## HLaS [P63/mmc]
DFT (r2SCAN) results
V/N: 18 Å3/atom

## AlBe2F14H4InNNa2Tl3 [P1]
r2SCAN+rVV10 results
V/N: 12 Å3/atom

## Ag3Mg4 [I4/mmm]
DFT (r2SCAN) results
V/N: 19 Å3/atom

## B5CN4 [R3m]
DFT (r2SCAN) results
V/N: 6 Å3/atom

## lanthanum bromide [R-3], NSP calculation
DFT (r2SCAN) results
V/N: 43 Å3/atom
experiment: LaBr3 (P63/m): volume 30.98 Å³/atom (diffraction)

## Ca4SnTe5 [P-3m1]
DFT (r2SCAN) results
V/N: 33 Å3/atom

## K5LiNa2Si8 [Pbca]
DFT (r2SCAN) results
V/N: 29 Å3/atom

## K2MgH4 [I4/mmm]
hybrid DFT (HSE06) results
V/N: 16 Å3/atom
experiment: volume 15.82 Å³/atom (diffraction)

## lithium chloride [F-43m]
DFT (r2SCAN) results
V/N: 20 Å3/atom
experiment: LiCl (Fm-3m): volume 17.00 Å³/atom (diffraction)

## As2Cd2Mg [I41/acd]
r2SCAN+rVV10 results
V/N: 25 Å3/atom

## Mg2O8Pt3 [R-3m]
DFT (r2SCAN) results
V/N: 12 Å3/atom

## Mg4N9Ta3Ti2 [P-3m1]
DFT (r2SCAN) results
V/N: 10 Å3/atom

## AgLa3 [P4/mmm]
r2SCAN+rVV10 results
V/N: 32 Å3/atom

## AgCu2NaO4 [P2/m]
r2SCAN+U results
V/N: 11 Å3/atom

## Pb3Ti5 [Cmcm]
DFT (r2SCAN) results
V/N: 20 Å3/atom

## Li2MgSnTe4 [I-4]
r2SCAN+rVV10 results
V/N: 32 Å3/atom

## Ag3HfPd2 [P4/mmm]
DFT (PBEsol) results
V/N: 17 Å3/atom

## Lu3Pt4 [R-3]
DFT (r2SCAN) results
V/N: 19 Å3/atom

## titanite-type AlCaO5Ta
DFT (r2SCAN) results
V/N: 13 Å3/atom
experiment: AlCaO5Ta (P21/c): volume 12.47 Å³/atom (170 K, diffraction)

## AlBMnO4 [Pnma]
r2SCAN+U results
V/N: 9 Å3/atom

## BiTe3Zr [R3m]
r2SCAN+D3 results
V/N: 31 Å3/atom

## SrOs2RhIrB4 [P2]
DFT (r2SCAN) results
V/N: 13 Å3/atom

## Nb2MoSe [P4mm]
DFT (r2SCAN) results
V/N: 19 Å3/atom

## Al4As2S3 [Cmc21]
r2SCAN+rVV10 results
V/N: 23 Å3/atom

## BiO2Tl [C2/c]
DFT (r2SCAN) results
V/N: 22 Å3/atom

## GaLiO3Zn [Cmc21]
hybrid DFT (HSE06) results
V/N: 11 Å3/atom

## CaAu3HgBi [R3m]
DFT (r2SCAN) results
V/N: 22 Å3/atom

## wurtzite boron phosphide
DFT (r2SCAN) results
V/N: 12 Å3/atom
experiment: BP (F-43m): volume 11.77 Å³/atom (diffraction)

## Al4O9Rh2 [P-3c1]
hybrid DFT (HSE06) results
V/N: 9 Å3/atom

## Be3Te4Zn [P-43m]
DFT (r2SCAN) results
V/N: 24 Å3/atom

## AlNaSn3 [Pnma]
HSE06+D3 results
V/N: 27 Å3/atom

## Hf11Zr7N24 [Amm2]
hybrid DFT (HSE06) results
V/N: 12 Å3/atom